Within r2SCAN, ZrSiO4 [I41/amd] (remark: without LO-TO splitting) is found to have a highest optical phonon frequency at Γ of 1011 1/cm. As measured, it has a highest zone-centre phonon of 1008 cm⁻¹ (zircon, tetragonal, Raman spectroscopy).